## BiNaGeTe3 [P3m1]
HSE results
calculated Eg^dir: 1.52 eV

## Be2Si2AsP3 [C2]
HSE results
calculated Eg^dir: 1.79 eV

## wolframite InTaO4 [P2/c]
HSE results
calculated Eg^dir: 5.50 eV

## Ti3Pb7O20 [Cmmm]
HSE results
calculated Eg^dir: 1.91 eV
calculated Eg (with SOC): 1.95 eV

## Mg3CdSe4 [P-43m]
HSE results
calculated Eg^dir: 3.03 eV

## ZnSr2Ge2O7 [P-421m]
HSE results
calculated Eg^dir: 5.07 eV
calculated Eg (with SOC): 5.04 eV
density ρ: 4.63 g cm⁻³
energy above the lowest-energy combination of other phases: -20 meV atom⁻¹
expt.: band gap = 4.31 eV (powder, 295 K, diffuse reflectance)

## Ba3Mo2O9 [C2/c]
HSEsol results
calculated Eg^dir: 3.97 eV
calculated Eg (with SOC): 3.97 eV
density ρ: 6.41 g cm⁻³
energy above the lowest-energy combination of other phases: 9 meV atom⁻¹

## Sn(OH)Cl [P-1]
r2SCAN+rVV10 results
calculated Eg^dir: 2.93 eV

## MnBaPF [P4/nmm]
HSE results
calculated Eg^dir: 1.99 eV
density ρ: 4.75 g cm⁻³
energy above the lowest-energy combination of other phases: -23 meV atom⁻¹

## magnetoplumbite-type strontium hexagallate
HSE results
calculated Eg^dir: 4.02 eV

## Ga2GeTe [I-42d]
r2SCANh results
calculated Eg^dir: 1.18 eV
density ρ: 5.35 g cm⁻³
energy above the lowest-energy combination of other phases: -23 meV atom⁻¹

## Cu3La3Sb4 [I-43d]
HSE results
calculated Eg^dir: 0.56 eV

## LiKS [P63/mmc]
HSE results
calculated Eg^dir: 3.92 eV

## LiK3P2O7 [C2221]
HSE results
calculated Eg^dir: 7.03 eV

## Al2CuAgTe4 [I-4]
HSE results
calculated Eg^dir: 2.13 eV

## BeSiP2 [I-42d]
HSE results
calculated Eg^dir: 1.85 eV